LiSrBO3 (#14); revPBE+D3; length of lattice vector a 6.426 Å; unit-cell parameter b 6.733 Å; cell parameter along the c axis 7.642 Å; unit-cell angle β 122.10 degrees [measured: a = 6.476, b = 6.684 Å (diffraction, on the paper's own axes)]
hexagonal ReB2; revPBE; formation enthalpy -0.43 eV atom⁻¹
TaPt3 (#11); OFR2; length of lattice vector a 4.876 Å; unit-cell parameter b 5.539 Å; cell parameter along the c axis 9.292 Å; unit-cell angle β 100.62 degrees
B1 HoN, on the r2SCAN structure; PBE0 (remark: 4f levels left out); theoretical bandgap 1.53 eV [measured: HoN (Fm-3m): smallest direct gap 1.48 eV (film, optical spectroscopy)]
B1 CaS; r2SCAN+D3; optical dielectric constant 4.62
CsYTe3O8 (#148); MS2; formation enthalpy -1.78 eV atom⁻¹
BaEr2CuO5 (#62); BLYP; optical dielectric constant 6.21
NaInSe2 (#166); BLYP; length of lattice vector a 4.129 Å; cell parameter along the c axis 21.459 Å [measured: a = 3.972, c = 20.89 Å (CsCl2I type)]
LuCo3 (R-3m); RPBE; Lu spin moment 0.18 μB; Co spin moment 1.59 μB
Cr2N (#162); revPBE+D3; length of lattice vector a 4.718 Å; cell parameter along the c axis 4.400 Å [measured: a = 4.8, c = 4.47 Å (ε, hexagonal)]
Tl2Cu2SnS4 (#72); GGA-PBEsol; length of lattice vector a 5.196 Å; unit-cell parameter b 11.339 Å; cell parameter along the c axis 13.391 Å [measured: a = 5.379, b = 11.268, c = 13.413 Å (175 K, diffraction, on the paper's own axes)]
CoSb3 (#204), on the r2SCAN structure; DD-RSH-CAM; theoretical smallest direct gap 1.11 eV [measured: band gap 0.23 eV (skutterudite)]